Computed values

Crystal & Space group & Case & experimental value & Theory & Result \\
\hline
ZnVO3 & Pnma & at 300 K & - & r²SCAN+U & lattice thermal conductivity (a) 5.5 W/(m K); lattice thermal conductivity (b) 5.1 W/(m K); lattice thermal conductivity (c) 5.2 W/(m K) \\
rhombohedral Li$_{7}$TaO$_{6}$ & #146 & 300 K & - & DFT (r2SCAN) & lattice thermal conductivity (a) 3.4 W/(m K); lattice thermal conductivity (b) 3.4 W/(m K); lattice thermal conductivity (c) 4.7 W/(m K) \\
monoclinic Ca$_{4}$CeN$_{4}$ & #12 & 300 K & - & DFT (r2SCAN) & lattice thermal conductivity (a) 3.7 W/(m K); lattice thermal conductivity (b) 6.0 W/(m K); lattice thermal conductivity (c) 3.7 W/(m K) \\
α-P$_{3}$N$_{5}$ & #15 & 300 K & - & DFT (r2SCAN) & lattice thermal conductivity (a) 12 W/(m K); lattice thermal conductivity (b) 7.1 W/(m K); lattice thermal conductivity (c) 11 W/(m K) \\
tetragonal AgAl$_{5}$Te$_{8}$ & #111 & 600 K & - & r²SCAN+rVV10 & lattice thermal conductivity (a) 1.6 W/(m K); lattice thermal conductivity (b) 1.6 W/(m K); lattice thermal conductivity (c) 0.56 W/(m K) \\
monoclinic FePSe & #14 & 600 K & - & DFT (r2SCAN) & lattice thermal conductivity 14 W/(m K); isotopically pure lattice thermal conductivity 15 W/(m K); lattice thermal conductivity in 100 nm grains 9.9 W/(m K); lattice thermal diffusivity 5.2 mm²/s; isochoric heat capacity 2.76 MJ/(m³ K); heat capacity weighted anharmonic linewidth percent of frequency 0.50 \\
monoclinic Ca$_{2}$BiScO$_{6}$ & #14 & 300 K & - & DFT (r2SCAN) & lattice thermal conductivity 4.1 W/(m K); isotopically pure lattice thermal conductivity 4.1 W/(m K); lattice thermal conductivity in 100 nm grains 2.9 W/(m K); lattice thermal diffusivity 1.6 mm²/s; isochoric heat capacity 2.60 MJ/(m³ K); heat capacity weighted anharmonic linewidth percent of frequency 2.6 \\
orthorhombic HfTe$_{5}$ & #63 & 300 K & thermal conductivity 0.41 W/(m K) (single crystal, along b, 295 K, time-domain thermoreflectance) & r²SCAN+rVV10 & lattice thermal conductivity 2.3 W/(m K); isotopically pure lattice thermal conductivity 2.3 W/(m K); lattice thermal conductivity in 100 nm grains 1.7 W/(m K); lattice thermal diffusivity 1.9 mm²/s; isochoric heat capacity 1.20 MJ/(m³ K); heat capacity weighted anharmonic linewidth percent of frequency 1.4 \\
tetragonal BeCdSn$_{2}$P$_{4}$ & #82 & 300 K & - & DFT (r2SCAN) & lattice thermal conductivity (a) 18 W/(m K); lattice thermal conductivity (b) 18 W/(m K); lattice thermal conductivity (c) 17 W/(m K) \\
cubic CrAsTe & #198 & 300 K & - & DFT (r2SCAN) & lattice thermal conductivity 15 W/(m K); isotopically pure lattice thermal conductivity 16 W/(m K); lattice thermal conductivity in 100 nm grains 6.7 W/(m K); lattice thermal diffusivity 8.4 mm²/s; isochoric heat capacity 1.79 MJ/(m³ K); heat capacity weighted anharmonic linewidth percent of frequency 0.42 \\
monoclinic LiVP$_{2}$O$_{7}$ & #4 & 600 K & - & r²SCAN+U & lattice thermal conductivity 2.7 W/(m K); isotopically pure lattice thermal conductivity 2.7 W/(m K); lattice thermal conductivity in 100 nm grains 2.2 W/(m K); lattice thermal diffusivity 0.91 mm²/s; isochoric heat capacity 3.00 MJ/(m³ K); heat capacity weighted anharmonic linewidth percent of frequency 3.8 \\
orthorhombic BiCu$_{2}$O$_{2}$(PO$_{4}$) & #62 & 600 K & - & DFT (r2SCAN) & lattice thermal conductivity 1.5 W/(m K); isotopically pure lattice thermal conductivity 1.5 W/(m K); lattice thermal conductivity in 100 nm grains 1.4 W/(m K); lattice thermal diffusivity 0.47 mm²/s; isochoric heat capacity 3.14 MJ/(m³ K); heat capacity weighted anharmonic linewidth percent of frequency 5.2 \\
tetragonal ordered AlSb$_{0.5}$P$_{0.5}$ & #122 & 300 K & - & r²SCAN+rVV10 & lattice thermal conductivity (a) 33 W/(m K); lattice thermal conductivity (b) 33 W/(m K); lattice thermal conductivity (c) 30 W/(m K) \\
tetragonal Cr$_{2}$TeO$_{6}$ & #136 & 600 K & - & r²SCAN+U & lattice thermal conductivity (a) 16 W/(m K); lattice thermal conductivity (b) 16 W/(m K); lattice thermal conductivity (c) 22 W/(m K) \\
trigonal CaZn$_{2}$N$_{2}$ & #164 & 600 K & - & DFT (r2SCAN) & lattice thermal conductivity 4.6 W/(m K); isotopically pure lattice thermal conductivity 4.6 W/(m K); lattice thermal conductivity in 100 nm grains 3.4 W/(m K); lattice thermal diffusivity 1.4 mm²/s; isochoric heat capacity 3.22 MJ/(m³ K); heat capacity weighted anharmonic linewidth percent of frequency 6.4 \\
orthorhombic Ca2NbWN5 & Cmc21 & temperature: 300 K & - & DFT (r2SCAN) & lattice thermal conductivity (a) 8.8 W/(m K); lattice thermal conductivity (b) 2.1 W/(m K); lattice thermal conductivity (c) 3.1 W/(m K) \\
tetragonal ordered BaZr$_{0.5}$Ti$_{0.5}$N$_{2}$ & #99 & 300 K & - & DFT (r2SCAN) & lattice thermal conductivity (a) 6.7 W/(m K); lattice thermal conductivity (b) 6.7 W/(m K); lattice thermal conductivity (c) 4.6 W/(m K) \\
Ca2Hf3O8 & C2/m & at 600 K & - & DFT (r2SCAN) & lattice thermal conductivity (a) 2.8 W/(m K); lattice thermal conductivity (b) 3.6 W/(m K); lattice thermal conductivity (c) 4.4 W/(m K) \\
K2Mg3Cl8 & C2/m & at 300 K & - & r²SCAN+rVV10 & lattice thermal conductivity (a) 1.3 W/(m K); lattice thermal conductivity (b) 1.6 W/(m K); lattice thermal conductivity (c) 2.0 W/(m K) \\
orthorhombic CuPtPS$_{2}$ & #36 & 600 K & - & DFT (r2SCAN) & lattice thermal conductivity 6.8 W/(m K); isotopically pure lattice thermal conductivity 6.8 W/(m K); lattice thermal conductivity in 100 nm grains 3.8 W/(m K); lattice thermal diffusivity 2.8 mm²/s; isochoric heat capacity 2.41 MJ/(m³ K); heat capacity weighted anharmonic linewidth percent of frequency 1.8 \\
orthorhombic BaZnOSe & #63 & 300 K & - & DFT (r2SCAN) & lattice thermal conductivity 2.2 W/(m K); isotopically pure lattice thermal conductivity 2.2 W/(m K); lattice thermal conductivity in 100 nm grains 1.8 W/(m K); lattice thermal diffusivity 1.2 mm²/s; isochoric heat capacity 1.83 MJ/(m³ K); heat capacity weighted anharmonic linewidth percent of frequency 4.6 \\
1111-type CaFeAsF & - & 300 K & - & DFT (r2SCAN) & lattice thermal conductivity 7.1 W/(m K); isotopically pure lattice thermal conductivity 7.1 W/(m K); lattice thermal conductivity in 100 nm grains 5.0 W/(m K); lattice thermal diffusivity 3.1 mm²/s; isochoric heat capacity 2.31 MJ/(m³ K); heat capacity weighted anharmonic linewidth percent of frequency 1.1 \\
monoclinic Y$_{4}$N$_{2}$SeS$_{2}$ & #12 & 600 K & - & DFT (r2SCAN) & lattice thermal conductivity 3.5 W/(m K); isotopically pure lattice thermal conductivity 3.5 W/(m K); lattice thermal conductivity in 100 nm grains 2.6 W/(m K); lattice thermal diffusivity 1.9 mm²/s; isochoric heat capacity 1.82 MJ/(m³ K); heat capacity weighted anharmonic linewidth percent of frequency 2.7 \\
ottemannite Sn$_{2}$S$_{3}$ & - & 600 K & - & r²SCAN+rVV10 & lattice thermal conductivity 1.1 W/(m K); isotopically pure lattice thermal conductivity 1.1 W/(m K); lattice thermal conductivity in 100 nm grains 0.96 W/(m K); lattice thermal diffusivity 0.63 mm²/s; isochoric heat capacity 1.71 MJ/(m³ K); heat capacity weighted anharmonic linewidth percent of frequency 5.3 \\